MACE-MPA-0 (machine-learned potential) gives EuGe2-type calcium disilicide a ΔEf of -0.38 eV/atom. As measured, CaSi2 (6-layer polytype, R-3m) has a formation enthalpy of -113.4 kJ/mol (powder, 298 K, Knudsen effusion mass spectrometry and microbalance).
PBE gives Ru₁₃Cr₄Tm₂ (R3m, No. 160) a ΔEf of -0.01 eV/atom.